| Formula | Symmetry | Case | Method | Remark | Result | lab value |
|---|---|---|---|---|---|---|
| inverse Heusler GaCoFe$_2$ | - | - | HSE06 | in its own antiferromagnetic order | total magnetic moment per atom 0.00 Bohr magnetons per atom | GaCoFe2 (L2_1, Fm-3m): saturation moment per atom = 1.27 μB |
| ZnNa$_2$Ge$_2$S$_6$ | Cc | structure relaxed at the r²SCAN level | HLE17 | - | calculated lowest direct bandgap 2.81 eV | band gap = 3.25 eV |
| Ca(OH)2 | P-3m1 | - | HSE06 | - | unit-cell parameter a 3.596 Å; lattice parameter c 4.983 Å | a = 3.593, c = 4.909 Å (portlandite (CdI2 type), 299 K, X-ray diffraction) |
| KSi2P3 | C2/c | - | PBE | - | unit-cell parameter a 10.216 Å; unit-cell parameter b 10.216 Å; lattice parameter c 21.372 Å; angle between the a and c axes 96.86 deg | - |
| HgTlCl$_3$ | Pnma | - | optB88-vdW | - | formation energy -0.96 eV per atom | - |
| In$_3$Ce | Pm$\bar{3}$m | - | r2SCAN+rVV10 | in its own antiferromagnetic order | total magnetic moment per atom 0.00 Bohr magnetons per atom | - |
| rock-salt NbC | Fm-3m | - | BEEF-vdW | - | elastic constant C$_{33}$ 658 GPa; elastic constant C$_{44}$ 168 GPa; elastic constant C$_{66}$ 168 GPa | C44 = 150 GPa (rock salt, single crystal) |
| Mn3B4 | Immm | - | AM05 | - | volume per atom 7.7 A^3/atom | volume = 8.24 Å³/atom (diffraction) |
| δ-AlO$_2$H | Pmn2$_1$ | - | vdW-DF-cx | - | unit-cell parameter a 2.847 Å; unit-cell parameter b 4.219 Å; lattice parameter c 4.725 Å | a = 2.83 Å (single crystal, 295 K, single-crystal X-ray diffraction, on the paper's own axes) |
| perovskite InLaO$_3$ | - | - | vdW-DF-cx | - | unit-cell parameter a 5.955 Å; unit-cell parameter b 8.223 Å; lattice parameter c 5.711 Å | a = 5.94, b = 8.216, c = 5.723 Å (295 K, diffraction, on the paper's own axes) |
| BaV6O11 | P63/mmc | - | r2SCAN0 | - | calculated lowest direct bandgap 2.93 eV | - |
| zinc-blende GaP | F$\bar{4}$3m | - | PBEsol | - | maximum Gamma-point phonon wavenumber with the LO-TO correction 389 cm-1; longitudinal-optical (LO) phonon frequency at the Brillouin zone center 389 cm-1 | zone-centre LO phonon = 403 cm⁻¹ (approximate, 430 nm particles with bulk-like spectrum, Raman scattering) |
| Mn$_5$Si$_3$O$_{12}$ | Ia$\bar{3}$d | - | r2SCAN0 | - | volume per atom 10.2 A^3/atom | volume = 10.40 Å³/atom (diffraction) |
| half-Heusler PdErSb | - | - | vdW-DF3-opt2 | - | volume per atom 23.0 A^3/atom | - |
| trigonal CsNO$_3$ | - | - | vdW-DF2 | - | unit-cell parameter a 11.067 Å; lattice parameter c 7.835 Å | a = 10.902, c = 7.74 Å (diffraction) |
| hardystonite (ZnCa$_2$Si$_2$O$_7$) | - | - | B3LYP | - | unit-cell parameter a 7.890 Å; lattice parameter c 5.050 Å | a = 7.87, c = 5.01 Å (melilite, 298 K, X-ray diffraction) |
| spinel CdCr2O4 | Fd-3m | - | BEEF-vdW | - | volume per atom 11.9 A^3/atom | volume = 11.34 Å³/atom (diffraction) |
| Ta$_5$Ge$_3$ | I4/mcm | - | r²SCAN | - | volume per atom 16.5 A^3/atom | - |
| alpha-Sm | R-3m | - | vdW-DF2 | - | unit-cell parameter a 3.723 Å; lattice parameter c 26.864 Å | a = 3.621, c = 26.25 Å |
| MnP-type PdGe | - | - | OFR2 | - | volume per atom 15.9 A^3/atom | volume = 15.75 Å³/atom (diffraction) |
| monazite-type CrSrO$_4$ | - | structure relaxed at the r²SCAN level | B3LYP | - | calculated band gap E$_g$ 4.59 eV | band gap = 2.45 eV (monazite-type, optical absorption) |
| CdGdCsSe$_3$ | Cmcm | - | PBE | - | spin moment at the Gd site 6.89 μ_B | - |
| Ba4Ru3O10 | Cmce | - | HSE06+D3 | in its own antiferromagnetic order | total magnetic moment per atom 0.00 Bohr magnetons per atom | - |
| C54 TiSi$_2$ | Fddd | - | optB88-vdW | - | volume per atom 14.4 A^3/atom | volume = 14.14 Å³/atom (diffraction) |
| rhombohedral TiF$_3$ | R$\bar{3}$c | - | r2SCAN0 | - | formation energy -3.93 eV per atom | formation enthalpy = -1436.2 kJ/mol (298 K) |
| Ruddlesden-Popper TiSr$_2$O$_4$ | I4/mmm | - | HSE06+D3 | - | maximum Gamma-point phonon wavenumber with the LO-TO correction 768 cm-1 | - |
| cubanite (Fe$_2$CuS$_3$) | Pnma | - | optB86b-vdW | in its own antiferromagnetic order | total magnetic moment per atom 0.00 Bohr magnetons per atom | - |
| pyrite-type NiS$_2$ | Pa$\bar{3}$ | - | r2SCAN+rVV10 | - | unit-cell parameter a 5.669 Å | a = 5.67 Å (pyrite type) |
| spinel FeCr2S4 | Fd-3m | - | revPBE | - | volume per atom 17.9 A^3/atom | volume = 17.85 Å³/atom (diffraction) |
| rock-salt YS | Fm-3m | - | RPBE | - | formation energy -1.91 eV per atom | - |
| half-Heusler TiPtSn | F-43m | - | HSE06+D3 | - | volume per atom 18.8 A^3/atom | volume = 19.48 Å³/atom (diffraction) |
| W$_2$ZrO$_8$ | P2$_1$3 | - | LDA | - | bulk modulus B$_0$ 105 GPa | bulk modulus = 74.5 GPa (alpha, cubic, 300 K, resonant ultrasound) |